iodine trifluoride in P-1
functional: vdW-DF-cx
electron effective mass m*: 1.87 m₀

Ba6SnO8 in Fm-3m
functional: N12
electron effective mass m*: 0.44 m₀

Hf2Sn3S4Se6 in P3m1, +1.5% biaxial strain in the (0001) plane
functional: TASK
electron effective mass m*: 0.61 m₀

In2SeS, nanosheet
functional: DFT-r2SCAN
electron effective mass m*: 0.23 m₀

Ge2Bi2Te5, nanosheet
functional: TASK
remark: doubtful: the result may have an error that comes from the set-up or the analysis
electron effective mass m*: 1.41 m₀

H8NC3Cl in P21/c
functional: vdW-DF3-opt2
electron effective mass m*: 2.00 m₀

bismuth oxyselenide in I4/mmm, +0.75% [100] uniaxial strain
functional: DFT-PBEsol
remark: doubtful: the result may have an error that comes from the set-up or the analysis
electron effective mass m*: 0.16 m₀
experimental value: unstrained Bi2O2Se (I4/mmm): electron mass = 0.37 m_e (along c)

alpha-tetrathiafulvalene (C6H4S4) in P21/c, at 1 GPa
functional: rVV10
remark: doubtful
electron effective mass m*: 1.36 m₀

Cd2Hg3ZnS6 in Cm
functional: DFT-r2SCAN
electron effective mass m*: 0.08 m₀

LaTiNbO6 (lanthanum titanium niobium oxide) in P-31c
functional: TM
remark: doubtful
electron effective mass m*: 3.03 m₀

Pb3Hf2S7 (lead hafnium sulfide) in I4/mmm
functional: DFT-r2SCAN
remark: doubtful: the result may have an error that comes from the set-up or the analysis
electron effective mass m*: 0.30 m₀

CdTe in P-3m1
functional: rev-vdW-DF2
electron effective mass m*: 0.12 m₀
experimental value: CdTe (F-43m): electron mass = 0.1 m_e (298 K)